DFT results

crystal & symmetry & system & method & remark & highest zone-center phonon frequency [cm⁻¹] & measured \\
\hline
Mg1 Sc2 Se4 & R-3m & - & r2SCAN+D3(BJ) & without LO-TO splitting & 365 & - \\
BaBiPO6 & P312 & - & r2SCAN & without LO-TO splitting & 713 & - \\
Cu2 Hg1 Sn1 Te4 & I-42m & (001) biaxial strain, ε$_{∥}$ = +2.25%, ε$_{⊥}$ = 0 & r2SCAN & without LO-TO splitting & 175 & - \\
ZrTiSnS6 & P3m1 & +2% uniaxial strain along [11-20], other dimensions held & rVV10 & without LO-TO splitting & 341 & - \\
C2 Cu1 Ge1 Hf4 & P-6m2 & - & PET-OMAD-S (machine-learned potential) & without LO-TO splitting & 584 & - \\
wurtzite GaN & P6$_{3}$mc & +2.25% shear deformation between [1-100] and [11-20] & PBEsol & without LO-TO splitting & 677 & unstrained GaN (P63mc): highest zone-centre phonon 692 cm⁻¹ (300 K, inelastic x-ray scattering) \\
Al2 As3 Ga2 Sb1 & Pmm2 & -0.75% (001) biaxial strain & r2SCAN & without LO-TO splitting & 382 & - \\
beta-GaSe & P63/mmc & +1.5% uniaxial strain along [1-100], other dimensions held & rVV10 & without LO-TO splitting & 285 & unstrained GaSe (hexagonal layered (beta), P63/mmc): highest zone-centre phonon 306.4 cm⁻¹ (single crystal, Raman scattering) \\
Mo5 Ta1 W2 & I4/mmm & - & HISS & without LO-TO splitting & 285 & - \\
Cu3Ti-type Cu$_{3}$Sn & - & (010) biaxial strain, ε$_{∥}$ = -3.6%, ε$_{⊥}$ = 0 & MACE-MPA-0 (machine-learned potential) & without LO-TO splitting & 248 & - \\
N & C2/c & at a pressure of 6 GPa & PBEsol+D3(BJ) & without LO-TO splitting & 2446 & N2 (Pa-3) at ambient pressure: highest zone-centre phonon 2328 cm⁻¹ (Raman) \\
Rh1 S1 Sc1 & F-43m & - & optB88-vdW & without LO-TO splitting & 243 & - \\
EuCuSF & P4/nmm & - & SevenNet-l3i5 (machine-learned potential) & without LO-TO splitting & 289 & - \\
Al4N3P & Cm & +2.25% shear strain between [010] and [100] & PET-OMat-S (machine-learned potential) & without LO-TO splitting & 629 & - \\
BaMgZnGa2 & I-4m2 & +2% uniaxial strain along [110], other dimensions held & MACE-MPA-0 (machine-learned potential) & without LO-TO splitting & 202 & - \\
Cu4 Pd1 Sb1 & F-43m & at a pressure of 12 GPa & MACE-MPA-0 (machine-learned potential) & without LO-TO splitting & 350 & - \\
Mn1 Mo1 V2 & F-43m & - & PBEsol & without LO-TO splitting & 308 & - \\
Ni1 P1 Se3 & C2/m & (001) biaxial strain, ε$_{∥}$ = +3.6%, ε$_{⊥}$ = 0 & rVV10 & not the ground state; without LO-TO splitting & 440 & - \\
Al1 As2 In3 P2 & R3m & - & PBEsol & without LO-TO splitting & 421 & - \\
rock-salt TaC & - & -0.5% (110) biaxial strain & AM05 & without LO-TO splitting & 589 & - \\
LaCo2In2B & P4/mmm & - & r2SCAN & without LO-TO splitting & 431 & - \\
Ta2Ru & P-3m1 & - & PBEsol & without LO-TO splitting & 206 & - \\
As4 Be1 Si2 Sr1 & I-4 & - & PET-MAD-S 1.6 (machine-learned potential) & without LO-TO splitting & 408 & - \\
rutile SnO$_{2}$ & - & - & PBEsol & without LO-TO splitting & 733 & highest zone-centre phonon 779.5 cm⁻¹ (rutile, powder, 80 K, Raman spectroscopy) \\